At the BEEF-vdW level, TiReSi (P-62m) shows an electronic density of states near the Fermi level (within about 0.2 eV) of 0.270 states/eV per atom.
According to mBEEF, Co₂N (Pnnm, #58) (under biaxial strain of +0.8% in the (001) plane) has an electronic density of states near the Fermi level (within about 0.2 eV) of 0.735 states/eV per atom, a strain energy per atom of 1.494 meV atom⁻¹ and a direction-averaged in-plane stress σip (positive for tension) of 3.590 GPa.
At the MACE-MPA-0 (machine-learned potential) level, ordered SrHf₀.₅Zr₀.₅P₂ (P2/m, #10) shows a minimum optical phonon frequency ω_min at the Γ point (imaginary modes negative) of 84.98 cm-1.
At the vdW-DF-cx level, RuCuGa (P4/nmm) shows an electronic density of states near the Fermi level (within about 0.2 eV) of 0.611 states/eV per atom.
According to r²SCAN, Lu₂AuCuGe₂ (P3m1, #156) (remark: doubtful) has an electron-phonon resistivity at 300 K of 50.2 μΩ-cm.
At the LDA level, AlB2N3 (P3m1) (-1% biaxial strain in the (11-20) plane) shows a strain energy per atom of 3.448 meV atom⁻¹ and a direction-averaged in-plane stress σip (positive for tension) of -7.820 GPa.
When BiFeO3 (R3c) is measured, the ordered moment is 3.75 μB (R3c, for Fe). According to DSH, rhombohedral BiFeO₃ has a computed smallest direct gap of 4.123 eV and a maximum local spin moment of 4.284 Bohr magnetons.
At the HSE06 level, Li₅InF₈ (I4̄m2, #119) shows a computed smallest direct gap of 7.769 eV and a harmonic average of the effective mass of holes over crystal directions of 3.463 m_e.
At the LDA (VWN) level, Cs₂Rb₄OTe₂ (C2/m, #12) (remark: doubtful) shows a harmonic average of the effective mass of holes over crystal directions of 3.293 m_e.
At the CHGNet 0.3.0 (machine-learned potential) level, YPd₂Al (P6₃/mmc, #194) (under 9 GPa pressure) shows a minimum optical phonon frequency ω_min at the Γ point (imaginary modes negative) of 62.81 cm-1.
At the PBEsol level, K₂AgNbO₄ (I4̄, #82) (constrained to the K₂NaNbO₄ lattice) (remark: without LO-TO splitting) shows a highest phonon wavenumber at q = 0 (without LO–TO splitting) of 792 cm-1.
At the r²SCAN level, Co₈AgPd (C2/m, #12) shows an electronic density of states near the Fermi level (within about 0.4 eV) of 0.824 states/eV per atom, a spin polarisation in the vicinity of the Fermi level of -69.26 %, a frequency of the highest optical mode at Γ in the computed cell of 262.9 cm-1 and a maximum local spin moment of 2.048 Bohr magnetons.
At the PBEsol level, MgHg₂Zn₃Te₆ (P3m1, #156) (uniaxial [0001] strain of -3.6%) shows a strain energy per atom of 8.624 meV atom⁻¹ and an axial stress under uniaxial loading (tensile positive) of -2.435 GPa.
According to PBEsol, Ga₆AlP₃As₄ (R3m, #160) (remark: without LO-TO splitting) has a highest phonon wavenumber at q = 0 (without LO–TO splitting) of 382 cm-1.
According to HSE06, MnRhPtAl (F-43m) has a magnetic moment of 1.27 μB per atom.
In experiments on CuGaSeTe (I-42d), the band gap is 1.4 eV (film, optical transmittance and reflectance). At the r²SCAN level, CuGaSeTe (I2₁2₁2₁, #24) shows a computed VBM–CBM gap of 0.54 eV.
At the r²SCAN+D3(BJ) level, BaPbI (R3̄m, #166) (uniaxial [112̄0] strain of +2%) shows a strain energy per atom of 1.265 meV atom⁻¹ and an axial stress under uniaxial loading (tensile positive) of 0.461 GPa.
At the MACE-MPA-0 (machine-learned potential) level, Ge3Si (R3m) (-1% biaxial strain in the (0001) plane) shows a volume of 22.2 Å³ per atom.
At the HSE06+D3(BJ) level, As₄SeS₃Cl₄ (Cm, #8) shows a volume of 23.8 Å³ per atom.
According to r²SCAN, PbRu2O6 (P-31m) has a volume of 13.3 Å³ per atom.
As measured, Li2O (Fm-3m) has a band gap of 8.0 eV. At the WC level, anticotunnite Li₂O shows a computed VBM–CBM gap of 5.64 eV.
According to r²SCAN+rVV10, Cu₂CdSiTe₃Se (Cm, #8) (remark: doubtful: it includes the strain energy of another functional's geometry) has an enthalpy of formation of -0.26 eV/atom.
According to PBEsol, Rb₂SrOsO₆ (Fm3̄m, #225) has a volume of 16.0 Å³ per atom.
At the SCAN0 level, ordered CaS₀.₅Se₀.₅ (P4/mmm, #123) shows a computed VBM–CBM gap of 4.18 eV.